compound; space group; functional; mean atomic volume [Å³/atom]; experimental value
CuCo; C2/m; MEAM (force field); 11.6; -
CaAgP; P-62m; DFT-r2SCAN; 19.9; volume 19.93 Å³/atom (diffraction)
InScYN3; Imm2; PET-OMAD-S (machine-learned potential); 12.7; -
CuAu2Pt3; C2/m; DFT-PBE; 15.8; -
GaAl3Co4; Im-3m; DFT-PBE; 11.7; -
Co9MoNbTa; R3m; SevenNet-l3i5 (machine-learned potential); 11.9; -
MgCdZn2O4; Pm; SevenNet-0 (machine-learned potential); 13.4; -
HfPbNP; R3m; PBE+D3(BJ); 18.4; -
WMn; Cmmm; DFT-PBEsol; 13.4; -
dilithium cuprate (Li2CuO2); Immm; DFT-PBE; 10.3; volume 9.62 Å³/atom (diffraction)
Mg4Te3Se; P-43m; DFT-PBE; 32.4; -
SnMn3; P6_3/mmc; DFT-PBEsol; 13.2; -
AlCu; P4/mmm; PBE+D3(BJ); 12.9; AlCu (C2/m): volume 14.03 Å³/atom (diffraction)
zinc-blende AlP; F-43m; SevenNet-l3i5 (machine-learned potential); 20.8; -
Sr2Cs5Sb3; I4/mmm; AM05; 48.0; -
indium monochloride (InCl); Cmcm; PET-OMAD-S (machine-learned potential); 27.7; InCl (P213): volume 29.56 Å³/atom (diffraction)